Computed values

r2SCAN+D3(BJ) predicts that CsTiO6Br (P312) has a volume per atom of 16.3 Å³ per atom.
HISS predicts that Pb4CdSe2Te3 (R3m) has a volume per atom of 30.8 Å³ per atom.
In the lab, unstrained Si3N4 (P63/m) shows a volume of 10.39 Å³/atom (150 K, diffraction). non-SCC DFTB (tight binding) gives cubic silicon nitride (+2% biaxial strain in the (111) plane) a volume per atom of 9.6 Å³ per atom.
HSE06 hybrid DFT predicts that MoRu2Ni (P-6m2) (at 1.5 GPa) has a volume per atom of 13.2 Å³ per atom.